DFT results

Crystal; Symmetry; Case; Method; Remark; Result; measured
BiSbSe2Te; R3m; +1.5% biaxial strain in the (0001) plane, other dimensions held; PBE+D3(BJ); -; calculated VBM–CBM gap 0.36 eV; unstrained BiSbSe2Te (tetradymite solid solution, R-3m): band gap 0.3 eV (77 K, scanning tunneling spectroscopy)
Al4PAs3; Amm2, no. 38; -; GGA-PBEsol; -; effective mass of electrons 0.30 m_0; -
PtReS3Se; P3m1; -; PBE+D3(BJ); -; mean atomic volume 18.1 Å3/atom; -
SrAl2Te4; I422, no. 97; in the unit cell of BaAl2Te4; HSE06@PBE; -; calculated VBM–CBM gap 1.96 eV; -
K2NiF4-type distrontium ruthenate; -; -; GGA-PBEsol; -; "ρ_calc 6.048 g/cm³; mean NN distance 2.102 Å; lattice parameter a 3.833 Å; lattice parameter c 12.72 Å; ⟨d⟩ from the Ru site to its 6 NNs 1.966 Å"; density 5.911 g/cm³ (K2NiF4 type), a = 3.872, c = 12.746 Å (295 K, synchrotron powder XRD)
Al3Ga3N4As2; Amm2; -; PBE+D3(BJ); -; "ρ_calc 4.643 g/cm³; mean NN distance 2.022 Å; lattice parameter a 4.047 Å; b 3.202 Å; lattice parameter c 27.38 Å; ⟨d⟩ from the As site to its 5 NNs 2.743 Å"; -
Cd2AsI; P3m1, no. 156; -; r²SCAN+rVV10; doubtful: the gap is so narrow that the bands may be crossed or inverted; calculated direct band gap 0.130 eV; -
NiAs-type CuSn; P63/mmc; -; r²SCAN; -; "D(EF) 0.311 states/eV per atom; Fermi velocity averaged over the Fermi surface 12.10 10⁵ m/s"; -
Na2Zn2SiSe; P4mm, no. 99; (001) in-plane biaxial strain of +3%; GGA-PBEsol; -; "lattice parameter a 4.285 Å; lattice parameter c 6.927 Å; ρ_calc 3.706 g/cm³; mean NN distance 2.695 Å; shortest Se–X distance (X in the first shell) 2.788 Å; longest Se bond length in the first coordination shell 3.125 Å"; -
C7Si; P3m1, no. 156; -; GFN1-xTB (tight binding); -; "arithmetic mean of the Voigt and Reuss shear moduli 317.7 GPa; Hill-averaged Young's modulus 752.7 GPa; elastic stiffness coefficient c11 841.5 GPa; elastic stiffness coefficient c12 143.2 GPa; elastic stiffness coefficient c13 153.1 GPa; elastic stiffness coefficient c33 1012 GPa"; -
WReO6; P4/mmm, no. 123; external pressure of 6 GPa; GGA-PBE; -; D(EF) 0.168 states/eV per atom; -
Y2Sc2AlInN6; P2/m, no. 10; -; B3LYP; -; calculated VBM–CBM gap 2.30 eV; -